Computed values

tetragonal Hf7Si (space group I4/mmm, no. 139); DFT-LDA; volume per atom: 19.7 Å³ per atom
tetragonal ZrPd2In (space group P4/mmm, no. 123); MACE-MPA-0 (machine-learned potential); volume per atom: 18.7 Å³ per atom
γ-TaNO, biaxial ε∥ = -0.8%, (100) plane; DFT (PBEsol); volume per atom: 13.3 Å³ per atom [experiment: unstrained TaNO (C2/m): volume 13.51 Å³/atom (diffraction)]
orthorhombic Pd2Ni3GeSi3 (space group Amm2, no. 38); DFT (PBEsol); volume per atom: 12.8 Å³ per atom
rhombohedral Li3In2 (space group R-3m, no. 166), biaxial ε∥ = -1%, (0001) plane; DFT (PBEsol); volume per atom: 18.1 Å³ per atom [experiment: unstrained Li3In2 (R-3m): volume 19.18 Å³/atom (diffraction)]
3R-niobium(IV) sulfide (space group R3m, no. 160), uniaxial [11-20] strain of +3%; rev-vdW-DF2; volume per atom: 19.4 Å³ per atom
Lu2SSe2 (space group C2/m), C2/m order; SevenNet-l3i5 (machine-learned potential); volume per atom: 26.8 Å³ per atom
trigonal Bi3TiAl2O9 (space group P-3m1, no. 164); DFT (PBEsol); volume per atom: 11.1 Å³ per atom
IrNi5 (space group P-62m); DFT (r2SCAN); volume per atom: 11.3 Å³ per atom
monoclinic WCl3Br (space group C2/m, no. 12), at 1 gigapascals; rev-vdW-DF2; volume per atom: 23.1 Å³ per atom
SeO2 (space group Aea2); rev-vdW-DF2; volume per atom: 15.8 Å³ per atom [experiment: SeO2 (P42/mbc): volume 14.65 Å³/atom (173 K, diffraction)]
Ti2Sn3 (space group Fdd2); DFT (PBEsol); volume per atom: 20.7 Å³ per atom
tetragonal Zr3Pd4P4 (space group I-42m, no. 121); PET-MAD-S 1.6 (machine-learned potential); volume per atom: 17.4 Å³ per atom
tetragonal Mg5S4Te (space group I-4, no. 82); DFT-LDA; volume per atom: 24.2 Å³ per atom
Ba2La2O5 (space group P21/c); SevenNet-l3i5 (machine-learned potential); volume per atom: 18.8 Å³ per atom
cubic TaPt (space group Pm-3m, no. 221); EAM (force field); volume per atom: 17.6 Å³ per atom
orthorhombic ZrSi6C3Ge4 (space group Imm2, no. 44); PET-OMAD-S (machine-learned potential); volume per atom: 16.4 Å³ per atom
rhombohedral CB4Cl6O (space group R3m, no. 160), at 0.5 gigapascals; PET-OMat-S+D3(BJ) (machine-learned potential); volume per atom: 20.7 Å³ per atom [experiment: CB4Cl6O (R3m) at ambient pressure: volume 22.69 Å³/atom (292 K, diffraction)]
trigonal La3BiSe2 (space group P-3m1, no. 164), at 0.5 gigapascals; PET-OMat-S (machine-learned potential); volume per atom: 30.8 Å³ per atom
Sn4SSe2Te (space group R3m); hybrid DFT (HSE06); volume per atom: 28.2 Å³ per atom
cubic YCrNi4 (space group F-43m, no. 216); rMS-RPBEl; volume per atom: 13.8 Å³ per atom
Pt5Au (space group Cmmm); PET-OMat-S (machine-learned potential); volume per atom: 15.9 Å³ per atom
Ca2RhZnO6 (space group C2/m); DFT (PBEsol); volume per atom: 11.4 Å³ per atom
rhombohedral Pb5Mg2Se2Te5 (space group R3m, no. 160), biaxial ε∥ = +1.5%, (0001) plane; DFT (r2SCAN); volume per atom: 31.3 Å³ per atom
SrRu2S6 (space group P-31m); PET-OMAD-S (machine-learned potential); volume per atom: 18.6 Å³ per atom
orthorhombic SnGe3Si6 (space group Imm2, no. 44); hybrid DFT (HSE06); volume per atom: 22.0 Å³ per atom
monoclinic In2HfBr2I4 (space group C2/m, no. 12), biaxial ε∥ = +1.5%, (100) plane; DFT (r2SCAN); volume per atom: 39.1 Å³ per atom
monoclinic Sr2WAgO6 (space group C2/m, no. 12); PET-MAD-S 1.6 (machine-learned potential); volume per atom: 13.7 Å³ per atom
TiTaSnS6 (space group Cm); r²SCAN+rVV10; volume per atom: 20.9 Å³ per atom
monoclinic Pb2Cd2HgSe5 (space group Cm, no. 8); DFT (r2SCAN); volume per atom: 32.4 Å³ per atom
tetragonal SnZrTi2O8 (space group P422, no. 89); DFT (PBEsol); volume per atom: 10.4 Å³ per atom
monoclinic MgSbTe2I (space group C2/m, no. 12); PET-OMAD-S (machine-learned potential); volume per atom: 31.7 Å³ per atom